formula  symmetry  case  theory  remark  result  experimental value
PdCo2Fe3  P-3m1, no. 164  -  r²SCAN  -  net magnetic moment μ 2.21 μ_B/atom  -
La2BiAs  P4/mmm  at 2 GPa  HSE06  -  calculated Eg 0.00 eV  -
AgLaBaS3  Cmcm, no. 63  -  B3LYP  -  calculated smallest direct gap 3.489 eV  -
TiCdSeO6  P-31c, no. 163  -  mBJ  -  average electron effective mass 1.21 m_e  -
fluorine (F)  Fmmm, no. 69  under 2 GPa pressure  SevenNet-l3i5+D3(BJ) (machine-learned potential)  doubtful: it relaxed to a cell whose proportions differ from the given one's by over 8%  V/N 11.5 A^3/atom  -
uranium borocarbide (UBC)  Cmcm, no. 63  biaxial ε∥ = +1.6%, (001) plane  PET-OMat-S (machine-learned potential)  -  V/N 12.1 A^3/atom  -
Pb11SnCu2Ni6  Pm, no. 6  -  HSE06  -  calculated Eg 0.00 eV  -
InSeS  P2_1/c, no. 14  -  HSE06  -  calculated smallest direct gap 2.478 eV; directional harmonic mean hole mass ⟨1/mh*⟩⁻¹ 0.963 m_e  -
RuTi2Si2  P4/mbm, no. 127  -  PBEsol  -  DOS within ~0.2 eV of EF 0.650 states/eV per atom  -
C8H10  Pbca  -1.5% biaxial strain in the (100) plane  HSE06+D3  without LO-TO splitting  top zone-centre optical mode 3440 cm-1  -
beta-molybdenum disilicide  P6_222, no. 180  -1.5% strain applied along the [11-20] axis  r²SCAN  -  median of the optical transition energies 3.399 eV; ΔE vs. the undeformed cell 3.945 meV/atom; uniaxial stress (tension positive) -6.311 GPa  -
AgV6Se8  R-3, no. 148  -  rMS-RPBEl  -  DOS within ~0.4 eV of EF 0.770 states/eV per atom  -
Pd3Co2Fe2  R3m, no. 160  biaxial ε∥ = +1.6%, (0001) plane  HSE06  -  calculated Eg 0.00 eV  -
germanium diselenide (GeSe2)  P4_12_12, no. 92  -  r²SCAN  -  average electron effective mass 0.57 m_e  -
SrGeBr6  Fm-3m, no. 225  -  HSE06  -  calculated smallest direct gap 1.346 eV  -
CdCr2VO6  R3  +1% uniaxial strain along [11-20]  MACE-MPA-0 (machine-learned potential)  -  ΔE vs. the undeformed cell 0.642 meV/atom; uniaxial stress (tension positive) 1.875 GPa  -
Al3Ga3P4N2  P3m1, no. 156  -  r2SCAN+rVV10  doubtful: it includes the strain energy of another functional's geometry  E_form -0.56 eV/atom  -
Al2Ga2InP5  C222_1, no. 20  -  M06-HF  -  calculated Eg 5.95 eV  -
VNa2S2F  C2/m, no. 12  -  PBEsol  -  unit-cell parameter a 5.900 Å; b 3.396 Å; c 9.319 Å; crystal density 3.203 g/cc; average nearest-neighbour interatomic distance 2.378 Å; conventional unit cell angle β 90.08 °  -
Al3InN2As2  Cmm2, no. 35  in the unit cell of InGa3N2As2  r²SCAN  -  DOS within ~0.2 eV of EF 0.116 states/eV per atom  -
stannite-type SnHgCu2S4  -  under biaxial strain of -3% in the (001) plane, other dimensions fixed  N12-SX  -  calculated smallest direct gap 0.942 eV  unstrained SnHgCu2S4 (I-42m): band gap = 0.83 eV (powder, UV/Vis/NIR diffuse reflectance)
Fe8Co3Pt2Ni3  Amm2  +1.6% biaxial strain in the (100) plane  r²SCAN  -  DOS within ~0.4 eV of EF 0.748 states/eV per atom; electron spin polarization in an energy window around EF -63.14 %; max. atomic spin moment ms 3.040 μB  -
ScGe2BiS5  R3m, no. 160  -  r2SCAN+rVV10  -  crystal density 4.536 g/cc; average nearest-neighbour interatomic distance 2.557 Å; unit-cell parameter a 3.755 Å; c 50.31 Å  -
Ni2MnMo  I4/mmm, no. 139  -  PBEsol  -  softest optical mode frequency at q = 0 (negative if unstable) 189.9 cm-1  -
SrMoF6  Fm-3m  -  PBEsol  without LO-TO splitting  top zone-centre optical mode 633 cm-1  -
Ca2LaAg2Al7  R-3m  -  r²SCAN  -  E_form -0.39 eV/atom  -
carbon dioxide phase III  -  -  rev-vdW-DF2  -  average electron effective mass 0.73 m_e  -
KPH  P1, no. 1  -  r²SCAN  -  Hill shear modulus 5.06 GPa; E_VRH 13.48 GPa; νH 0.333; longitudinal wave speed cL in a polycrystal 3.607 km s⁻¹; polycrystalline shear wave velocity 1.805 km s⁻¹  -
Al4NiPtAgIr  Pmmm, no. 47  -  HSE06  -  DOS within ~0.2 eV of EF 0.229 states/eV per atom  -
FeRuBi2O6  P4/mmm, no. 123  -  HSE12s  -  max. atomic spin moment ms 4.311 μB  -
Ni2ZrSrSb2  R3m, no. 160  -  WC  -  DOS within ~0.2 eV of EF 0.229 states/eV per atom  -
Ga4Al3InAs6P2  Cm  -  r²SCAN  -  E_form -0.51 eV/atom  -